Computed values

H12CrAs4Cl2I (C2/m, monoclinic) was studied in PET-OMat-S (machine-learned potential) (remark: doubtful: it relaxed to a cell whose proportions differ from the given one's by over 8%), where its VRH shear modulus G equals 1.76 GPa, its modulus of elasticity (Hill average) equals 4.80 GPa, its ν_VRH equals 0.365, its longitudinal wave velocity of the polycrystalline aggregate equals 1.955 km/s, its S-wave velocity of the polycrystalline material equals 0.901 km/s and its Debye temperature ΘD from the average sound velocity equals 108.7 K.
Within PBEsol, MoTiS2Te2 (P3m1, trigonal) is found to have an average DOS within approximately ±0.2 eV of the Fermi level of 0.431 states/eV per atom.
Within PBE+D3(BJ), HfSSe (P3m1, trigonal) (ordered P3m1 structure with 38% unlike-atom pairs) is found to have a cell volume per atom of 22.9 Å3/atom.
ReMoW2S8 (P3m1, trigonal) was studied in SCAN (remark: doubtful: it includes the strain energy of another functional's geometry), where its E_f equals -0.71 eV per atom.
Within PBEsol, CrCo2Al (Fm-3m) is found to have an average electron speed at the Fermi level of 1.201 10⁵ m/s, a spin polarization near the Fermi level of 99.02 % and a maximum site-projected spin moment of 1.401 μB.
TaNb3N4 (Pmm2) (+3% uniaxial strain along [010]) was studied in PBE, where its E(ε) − E(0) equals 18.43 meV/atom and its σ (uniaxial, tension positive) equals 17.77 GPa.
SnSSe (C2, monoclinic) (ordered, space group I212121) was studied in MS2, where its calculated band gap equals 2.02 eV. As measured, SnSSe (alloy, P-3m1) has a band gap of 1.59 eV (nanostructure, diffuse reflectance).
A nanosheet of GeBi2Te4 (both in-plane lattice constants changed by +1%) was studied in PBE (remark: doubtful), where its valence band maximum below the vacuum level equals 5.32 eV.
TiZrBa2O6 (P4mm, tetragonal) ([100] axis strained uniaxially by +2%) was studied in HSE03, where its calculated band gap equals 3.73 eV. Measurements on unstrained TiZrBa2O6 (alloy, Pm-3m) find a band gap of 3.3 eV (diffuse reflectance).
AgP2VSe6 (C2) was studied in HSE06, where its maximum site-projected spin moment equals 1.934 μB.
cubic InN ([111] axis strained uniaxially by +2%) was studied in SCAN, where its lowest zone-centre optic mode frequency (negative when imaginary) equals 452.2 cm^-1.
Cd2Na2CTe (Pmm2, orthorhombic) was studied in PBEsol, where its volumetric mass density equals 4.661 g/cm^3, its average distance from each atom to its closest neighbor equals 2.534 Å, its unit-cell parameter a equals 4.173 Å, its b lattice parameter equals 4.665 Å, its lattice parameter c equals 7.511 Å and its average first-shell bond length around the Cd site equals 2.138 Å.